Simulation summary

Formula, Space group, Case, expt., Functional, Volume [Å³/atom]
LuTaO₄, "P2/c, #13", -, volume 11.92 Å³/atom (diffraction), HSE06, 12.4
Mg2Pd5Pt4, P-1, -, -, revTPSS, 14.9
Ca₂Zn₂Te, "P6̄m2, #187", non-spin-polarized, -, r2SCAN, 26.6
Nb₃Fe₈Pt, "R3m, #160", -, -, r2SCAN, 13.3
Mg₈Hg₈Cd₁₆TeSe₃₁, "Cm, #8", -, -, HSEsol, 27.8
β-Mg₁₇Al₁₂, -, -, -, r2SCAN, 19.6
Sr2TmInSe5, Cmc21, -, -, r2SCAN+rVV10, 27.1
Mg₄SiS₆, "Cc, #9", -, -, r2SCAN, 21.6
PdAu6Zn2, P42/mnm, -, -, r2SCAN, 16.4
LaFe₃(BO₃)₄, "R32, #155", -, volume 10.09 Å³/atom (diffraction), r2SCAN+U, 10.3
Cu8In4Al4PTe15, P1, -, -, HSEsol, 27.4
YCrSbO₆, "P3̄1c, #163", -, -, r2SCAN+U, 12.2